Simulation summary

| compound | space group | system | functional | remark | result | measured |
|---|---|---|---|---|---|---|
| Ga$_{2}$AlP$_{2}$Sb | P3m1 | - | MACE-MPA-0 (machine-learned potential) | without LO-TO splitting | highest zone-center phonon 410 cm-1 | - |
| ordered Sn$_{0.5}$Ge$_{0.5}$ | C2/m | (001)-plane biaxial strain: +1.5% | GGA-PBEsol | - | lowest optical phonon at the zone centre (negative if imaginary) 42.57 cm⁻¹ | - |
| Sn3GeSi2N8 | Pm | +1.2% biaxial strain in the (001) plane | GGA-PBEsol | - | calculated band gap 1.16 eV | - |
| CdZrO$_{2}$Br$_{2}$ | P4mm | - | HSE06@PBE | - | calculated band gap 3.03 eV | - |
| BaPbSn$_{2}$O$_{6}$ | P4/mmm | - | GGA-PBEsol | - | electron effective mass 0.23 m_e | - |
| Nb$_{2}$W$_{5}$ | C2/m | - | GGA-PBE | - | volume 16.7 Å³/atom | - |
| In$_{4}$Ga$_{2}$As$_{3}$Sb$_{3}$ | C2 | uniaxially strained by +2.4% along [001], zero transverse strain | GGA-PBEsol | - | energy relative to the unstrained cell 3.744 meV/atom; uniaxial stress, positive in tension 1.745 GPa | - |
| AlPO$_{4}$ | I$\bar{4}$ | - | r2SCAN+D4 | - | mean electronic relative permittivity 2.093; long-wavelength refractive index (mean over directions) 1.447; birefringence (extraordinary less ordinary index) 0.003 | AlPO4 (P3221): electronic permittivity = 2.32 (in the basal plane, optical value quoted from Weber's handbook); AlPO4 (berlinite, hexagonal, P3121): refractive index = 1.529 (at 589 nm) |
| MgLaCrO$_{4}$ | P4/nmm | - | PBE+U | - | largest spin moment on one atom 2.880 μB | - |
| tetragonal TlInSe$_{2}$ | - | - | LDA | without LO-TO splitting | highest zone-center phonon 234 cm-1 | - |
| AlBN2 | P3m1 | -2.4% biaxial strain in the (0001) plane, other dimensions held | GGA-PBE | - | calculated band gap 3.86 eV | - |
| AgNi | P4/mmm | -1.2% [001] uniaxial strain | GGA-PBEsol | - | mean transverse strain 0.512 % | - |
| CuGaSi | P4/nmm | -4.5% biaxial strain in the (001) plane, other dimensions held | PET-MAD-S 1.6 (machine-learned potential) | - | energy relative to the unstrained cell 46.78 meV/atom; mean in-plane stress, positive in tension -11.97 GPa | - |
| NiPdGeSi | Pm | at the lattice parameters of PtPdGeSi | rev-vdW-DF2 | - | density of states within about 0.2 eV of the Fermi level 0.300 states/eV per atom | - |
| ordered Sn$_{0.2}$Si$_{0.3}$Ge$_{0.5}$ | R3m | +0.75% [0001] uniaxial strain | GGA-PBE | - | volume 25.2 Å³/atom | - |
| Zr2S3Se | P3m1 | - | rev-vdW-DF2 | - | volume 23.4 Å³/atom | - |
| BaCa$_{3}$Al$_{2}$Nb$_{2}$O$_{12}$ | I4mm | at the lattice parameters of BaSr$_{3}$Al$_{2}$Nb$_{2}$O$_{12}$ | GGA-PBE | - | calculated band gap 1.08 eV | - |
| Eu$_{3}$Nd$_{2}$Sb$_{3}$ | P6$_{3}$/mcm | - | PBE+U | - | formation energy -0.96 eV/atom | - |
| IrPtSi$_{2}$ | P2$_{1}$/m | (100)-plane biaxial strain: +0.75% | PET-MAD-S 1.6 (machine-learned potential) | - | energy relative to the unstrained cell 1.730 meV/atom; mean in-plane stress, positive in tension 2.474 GPa | - |
| Cu$_{3}$TaAs$_{2}$I$_{2}$ | Cmm2 | - | HSE | - | calculated band gap 1.06 eV | - |
| Cs$_{2}$YTa$_{2}$O$_{8}$ | P4/mmm | - | GGA-PBEsol | doubtful: it includes the strain energy of another functional's geometry | formation energy -2.53 eV/atom | - |
| PtNi$_{3}$SiGe$_{3}$ | Pm | uniaxially strained by -2.4% along [001], zero transverse strain | SevenNet-0 (machine-learned potential) | - | energy relative to the unstrained cell 3.984 meV/atom; uniaxial stress, positive in tension -3.857 GPa | - |
| Ga$_{6}$AlP$_{3}$As$_{4}$ | R3m | biaxially strained by +2% in the (0001) plane, cell otherwise fixed | GGA-PBEsol | - | electron effective mass 0.07 m_e | - |
| LaYAl$_{2}$O$_{6}$ | I$\bar{4}$2m | - | GGA-PBEsol | - | volume 10.4 Å³/atom | - |
| ordered Sn$_{0.5}$Ge$_{0.5}$O$_{2}$ | Cmmm | - | HSE06@PBE | - | calculated smallest direct gap 2.348 eV | - |
| CoAgAl | I4mm | +1.6% [001] uniaxial strain | PET-OMAD-S (machine-learned potential) | - | volume 13.4 Å³/atom | - |
| Li$_{2}$ZnSnS$_{4}$ | I$\bar{4}$2m | - | HSE06@PBE | - | calculated band gap 2.74 eV | Li2ZnSnS4 (Pc): band gap = 2.87 eV (powder, diffuse reflectance) |
| BiSbS$_{3}$ | - | 2D sheet | GGA-PBE | - | hole mass (harmonic mean over directions) 0.657 m_e | - |
| spinel CdAl2S4 | Fd-3m | - | HSE | - | calculated band gap 3.54 eV | CdAl2S4 (tetragonal, I-4): band gap = 4.2 eV (approximate) |
| ZnGeN$_{2}$ | R3m | (0001)-plane biaxial strain: +1.6% | mBJ | doubtful: the gap is so narrow that the bands may be crossed or inverted | calculated smallest direct gap 0.082 eV | unstrained ZnGeN2 (orthorhombic, Pna21): band gap = 3.3 eV |
| PbCdF$_{4}$ | P4/mmm | +3% [110] uniaxial strain | GGA-PBE | - | electron effective mass 0.51 m_e | - |
| WVS4 | P-6m2 | -0.5% uniaxial strain along [1-100] | PBE+D3(BJ) | - | magnetic moment 0.12 μB/atom | - |